rhombohedral bismuth triselenide / vdW-DF2 / vL: 2.65 km s⁻¹ / vT: 1.52 km s⁻¹ / TD: 151 K; vs expt.: Debye temperature 182 K (calorimetric, low-temperature specific heat)
Mn3B4 [No. 71] / LDA / Mn spin magnetic moment ms: 1.29 μ_B; vs expt.: ordered moment 2.92 μB (for Mn, the larger of two Mn sites' saturated moments, by neutron diffraction)
mercurous sulphate [No. 13] / PET-OMATPES (a learned potential that was trained on r²SCAN), at its own relaxed structure and not DFT's / volume: 16.8 Å³ per atom; vs expt.: volume 16.61 Å³/atom (diffraction)
pyrite-type NiSe2 [Pa-3] / PBE0 (remark: in its own antiferromagnetic order) / net magnetic moment μ: 0.00 μB per atom
CsBiGeS4 [No. 14] / SCAN / enthalpy of formation: -0.73 eV per atom
EuGe2-type strontium digermanide / LAK / enthalpy of formation: -0.45 eV per atom
Mg3(BO3)2 [Pnnm] / revPBE / calculated direct band gap: 5.37 eV
La5Ge3 [No. 193] / r²SCANh / a: 9.030 Å / length of lattice vector c: 6.958 Å; vs expt.: a = 8.96, c = 6.8 Å (hexagonal)
potassium tantalum oxide [No. 221] / LDA (remark: the highest polar mode's) / TO phonon frequency at Γ: 553 cm^-1
rock-salt strontium monosulfide / HSEsol / a: 5.977 Å; vs expt.: a = 6.02 Å (298 K)
columbite nickel(II) niobate / PBE0 / net magnetic moment μ: 0.22 μB per atom
Heusler Pd2ZrSn / HSE06+D3 / enthalpy of formation: -0.99 eV per atom
magnesite (MgCO3) [R-3c] / optB86b-vdW / incompressibility: 111 GPa; vs expt.: bulk modulus 107 GPa (calcite structure, powder, 300 K, high-pressure energy-dispersive XRD)
manganese tetraboride [No. 14] / optB86b-vdW / volume: 7.2 Å³ per atom; vs expt.: MnB4 (C2/m): volume 7.33 Å³/atom (diffraction)
tetragonal thallium monosulfide [No. 140], structure relaxed with r2SCAN+rVV10 / B3LYP / calculated Eg: 1.48 eV; vs expt.: band gap 0.96 eV (single crystal, thermal gap from intrinsic conductivity normal to the cleavage plane)
CdI2-type titanium(II) chloride / BEEF-vdW / enthalpy of formation: -1.57 eV per atom; vs expt.: formation enthalpy -123.2 kcal/mol (CdI2 type, 298 K)
wolframite-type MgMoO4 [P2/c] / HSE06+D3 / enthalpy of formation: -2.29 eV per atom; vs expt.: MgMoO4 (C2/m): formation enthalpy -329.9 kcal/mol (298 K)
barium zinc fluoride [No. 36] / RPBE / a: 4.282 Å / b lattice parameter: 15.352 Å / length of lattice vector c: 6.070 Å; vs expt.: a = 4.191, b = 14.528, c = 5.837 Å (100 K, diffraction, on the paper's own axes)
spodumene (LiAlSi2O6) / revPBE+D3 / a: 9.515 Å / b lattice parameter: 8.380 Å / length of lattice vector c: 5.234 Å / ∠(a, c): 110.25 deg; vs expt.: a = 9.474, b = 8.39, c = 5.219 Å (powder, 295 K, X-ray diffraction, on the paper's own axes)
CeRu2Si2 [I4/mmm] / HSEsol, Reuss's bound, as under hydrostatic pressure / incompressibility: 135 GPa
barium nickel tungstate [No. 225] / r²SCANh / calculated Eg: 4.24 eV; vs expt.: band gap 3.2 eV (powder, UV-visible diffuse reflectance)
double perovskite barium zinc tungstate / r²SCAN0 / enthalpy of formation: -2.70 eV per atom
zircon-type holmium vanadate / r²SCANh / isotropic modulus of rigidity: 57.6 GPa / isotropic modulus of elasticity E: 153 GPa / Poisson's ratio of a randomly oriented polycrystal: 0.331 / C11: 275 GPa / C12: 53.3 GPa / C13: 93.9 GPa; vs expt.: C11 246.4 GPa
euclase (BeAlSiO4(OH)) / PBEsol, Reuss's bound at 300 K, on the crystal relaxed again in that / incompressibility: 142 GPa; vs expt.: bulk modulus 159 GPa (euclase, single crystal, isothermal, pressure derivative assumed 4, static compression)
silver metaantimonate [No. 227] / HSE06 / volume: 13.6 Å³ per atom; vs expt.: volume 13.44 Å³/atom (298 K, diffraction)
BaDy2CuO5 [No. 62] / PBEsol (remark: 4f moments left out) / Cu spin magnetic moment ms: 0.53 μ_B
C15 HfZn2 [No. 227] / r2SCAN / Hf spin magnetic moment ms: 0.62 μ_B
HgCl2 [Pnma], on the r2SCAN+rVV10 structure / G0W0@PBE / calculated direct band gap: 4.82 eV; vs expt.: band gap 4.4 eV
CaB6 [Pm-3m] / r2SCAN / energy required to separate the solid into free neutral atoms: 6.06 eV per atom
Fe2Ge3 [No. 116] / rev-vdW-DF2 / a: 5.508 Å / length of lattice vector c: 8.944 Å; vs expt.: a = 5.585, c = 8.94 Å
zinc-blende carborundum / SCAN (remark: without LO-TO splitting) / maximum zone-center phonon frequency (no LO-TO splitting): 798 cm^-1; vs expt.: highest zone-centre phonon 797.5 cm⁻¹ (3C (zinc blende), 292 K, FTIR reflectance)
CsNbB2O6 [No. 31], at the r2SCAN geometry / HSE06 / calculated Eg: 4.80 eV